Simulation summary

| Crystal | Space group | System | Functional | Result | expt. |
|---|---|---|---|---|---|
| hexagonal Zr₂GeTe | P6₃/mmc, hexagonal | spin-unpolarized | r2SCAN | energy of formation -0.9 eV per atom | - |
| RbAu3In4 | P4/mmm | - | r2SCAN | shear modulus 16 GPa; Young's modulus 42 GPa | - |
| triclinic K₂GeSe₃ | P-1, triclinic | - | r2SCAN | energy of formation -1.0 eV per atom | - |
| tetragonal CaGeO₃ | I4₁/a, tetragonal | - | r²SCANh | energy of formation -2.5 eV per atom | CaGeO3 (P-1): formation enthalpy = -1280 kJ/mol (298 K, thermochemical tables) |
| hexagonal Hf₄C₃Sb | P6₃/mmc, hexagonal | - | r²SCAN+rVV10 | density 12.30 g/cm³; energy above competing phases 4 meV/atom; cohesive energy 7.58 eV/atom; states at Fermi level 0.22 per eV per atom | - |
| rhombohedral Ti₃Ni₄Zn | R-3m, rhombohedral | - | r2SCAN | bulk modulus 171 GPa | - |
| orthorhombic BaPd₂Sn | Pnma, orthorhombic | - | r²SCAN+rVV10 | density 8.13 g/cm³; energy above competing phases 16 meV/atom; cohesive energy 4.35 eV/atom; states at Fermi level 0.47 per eV per atom | - |
| ZnIn2GeN4 | Pmn21 | temperature: 900, bands: hse06, carriers: electrons, doping: 19 | AMSET without the carriers' screening of phonons (r²SCAN's bands fitted to HSE06's, with spin-orbit coupling) | mobility of electrons at 900 K by AMSET 102 cm²/(V s); mobility of electrons at 900 K by AMSET along the second-best axis 101 cm²/(V s); share of polar phonons in the pure crystal's scattering of electrons at 900 K 96 %; rate at which polar phonons scatter electrons in the pure crystal at 900 K 94.5 per ps; mobility with 10¹⁹ electrons per cm³ at 900 K by AMSET 77 cm²/(V s); conductivity with 10¹⁹ electrons per cm³ at 900 K by AMSET 124 S/cm | - |
| trigonal Mg₄Mo₂O₉ | P-3c1, trigonal | - | HSE06 | electronic permittivity 4.52; lowest optical vibration at Γ 75 cm⁻¹; highest vibration at Γ, with the longitudinal shift 802 cm⁻¹ | - |
| monoclinic Li₅PSe₄Cl₂ | Cm, monoclinic | - | HSE06 | calculated least direct gap 3.07 eV | - |
| AgIn2AsTe2 | I-4m2 | temperature: 300, mass of: As, mass: 124.1 | Boltzmann equation in r²SCAN+rVV10, with As's mass set to 124.1 | mean lattice thermal conductivity at 300 K by the Boltzmann equation in r2SCAN, with one element's mass changed 2.06 W/(m K); lattice thermal conductivity in its best direction at 300 K by the Boltzmann equation in r2SCAN, with one element's mass changed 2.40 W/(m K); lattice thermal conductivity in its worst direction at 300 K by the Boltzmann equation in r2SCAN, with one element's mass changed 1.37 W/(m K); ratio of the best direction's lattice thermal conductivity to the worst's at 300 K by the Boltzmann equation in r2SCAN, with one element's mass changed 1.76; mean lattice thermal conductivity with one isotope of each element at 300 K by the Boltzmann equation in r2SCAN, with one element's mass changed 2.07 W/(m K); mean width of the phonons, as a share of their frequency, at 300 K by the Boltzmann equation in r2SCAN, with one element's mass changed 3.94 % | - |
| orthorhombic Tb₆RhCd₅ (123) surface | Immm, orthorhombic | - | r2SCAN | surface energy 1.1 J/m² | - |
| monoclinic Sb₂AsS₂ | C2/m, monoclinic | - | r2SCAN | calculated Kane energy of the transition across the least direct gap 0.32 eV | - |
| ReO3-type CaZrF₆ | - | - | r2SCAN | density 2.62 g/cm³; energy above competing phases 38 meV/atom; cohesive energy 5.74 eV/atom | - |
| cubic Cu₃GeH | Pm-3m, cubic | - | r²SCAN+rVV10 | plasma frequency along a 7.70 eV; plasma frequency along b 7.70 eV; plasma frequency along c 7.70 eV; highest plasma frequency of any direction 7.70 eV | - |
| CdI2-type RhTe₂ | - | - | optB86b-vdW | net moment 0.0 μB per atom | - |
| MgHgSn2P4 | I-4 | - | G0W0@r²SCAN | electrons' onset of fast impact ionisation by G0W0 5.17 eV; calculated band gap by G0W0, as the ionisation rates use it 1.38 eV; holes' onset of fast impact ionisation by G0W0 3.8 eV; lifetime of electrons 15 eV above the conduction bottom by G0W0 0.47 fs | - |
| Ru3Si | Fm-3m | - | r2SCAN | energy of formation 0.0 eV per atom | - |
| rhombohedral CsBaBr₃ | R3c, rhombohedral | - | r²SCAN+rVV10 | density 3.73 g/cm³; energy above competing phases 85 meV/atom; cohesive energy 3.77 eV/atom | CsBaBr3 (phase not stated): density = 3.8 g/cm³ (single crystal, Eu-doped) |
| Pd14AlSn | P4/mmm | - | r2SCAN | density 11.25 g/cm³; energy above competing phases 20 meV/atom; cohesive energy 4.31 eV/atom; states at Fermi level 0.87 per eV per atom | - |
| NaLuO2 | R-3m | temperature: 300 | Boltzmann equation in the hybrid HSE06 | mean lattice thermal conductivity at 300 K by the Boltzmann equation in HSE06 9.92 W/(m K); lattice thermal conductivity in its worst direction at 300 K by the Boltzmann equation in HSE06 4.34 W/(m K); ratio of the best direction's lattice thermal conductivity to the worst's at 300 K by the Boltzmann equation in HSE06 2.93; mean width of the phonons, as a share of their frequency, at 300 K by the Boltzmann equation in HSE06 2.45 %; share of the lattice thermal conductivity that is tunnelling between modes at 300 K by the Boltzmann equation in HSE06 1.90 % | - |
| rhombohedral Sc₃GaO₆ | R-3, rhombohedral | - | strained cells' levels (r²SCAN, without spin-orbit coupling) | holes' deformation potential 1.9 eV | - |
| layered perovskite Ca₃Ti₂O₇ | - | - | r²SCAN with the gap of HSE06, with independent particles | film's extinction coefficient k at 193 nm 1.25; film's refractive index n at 193 nm 1.87 | - |
| hexagonal ZrTaNi₆ | P-6m2, hexagonal | - | r2SCAN | volume 12 Å³ per atom | - |
| orthorhombic Mn₃Os₁₃ | Amm2, orthorhombic | - | r²SCAN+DMFT at 600 K with a fixed double counting | resistivity's change with a tenth of the assumed scattering rate 53 % | - |
| tetragonal Ca₃UN₄ | I4/mmm, tetragonal | gap: own, wavelength: 532, pitch: 239, height: 266 | r²SCAN with the gap of HSE06, with independent particles | film's refractive index n at 532 nm 2.73; film's extinction coefficient k at 532 nm 0.00 | - |
| alpha-AgGaO₂ | - | - | Boltzmann equation in the hybrid HSE06 | share of the lattice thermal conductivity that is tunnelling between modes at 300 K by the Boltzmann equation in HSE06 0.79 %; ratio of the best direction's lattice thermal conductivity to the worst's at 300 K by the Boltzmann equation in HSE06 1.49; lattice thermal conductivity in its worst direction at 300 K by the Boltzmann equation in HSE06 19.04 W/(m K); mean width of the phonons, as a share of their frequency, at 300 K by the Boltzmann equation in HSE06 1.63 %; mean lattice thermal conductivity in HSE06 at 300 K 22.17 W/(m K) | - |
| InAlSb2 | P-4m2 | - | Boltzmann equation in r²SCAN+rVV10 | share of the lattice thermal conductivity that is tunnelling between modes at 300 K by the Boltzmann equation in r2SCAN 0.28 %; ratio of the best direction's lattice thermal conductivity to the worst's at 300 K by the Boltzmann equation in r2SCAN 1.26; lattice thermal conductivity in its worst direction at 300 K by the Boltzmann equation in r2SCAN 13.75 W/(m K); mean width of the phonons, as a share of their frequency, at 300 K by the Boltzmann equation in r2SCAN 0.57 %; mean lattice thermal conductivity at 300 K by the Boltzmann equation in r2SCAN 16.18 W/(m K) | - |
| orthorhombic Cu₂AsS₃ (110) surface | Cmc2₁, orthorhombic | - | r2SCAN | surface energy 0.2 J/m² | - |
| GaSiO3 | P1 | - | HSE06 | volume 14 Å³ per atom | - |
| Cu5O2(AsO4)2 | P-1 | - | r²SCAN+U | free path beyond which half of the heat is carried at 300 K by the Boltzmann equation in r2SCAN+U 9.9 nm; share of the heat-carrying phonons' scattering that is by four-phonon collisions at 300 K by the Boltzmann equation in r2SCAN+U 22.0 %; share of the lattice thermal conductivity in r2SCAN+U at 300 K that is left in grains of 50 nm 77.2 % | - |
| LaPtIn4 | Cmcm | - | Meep, on r²SCAN | contrast of the mask's dense lines 93.2 %; mask's difference in best focus between two pitches 14.0 nm | - |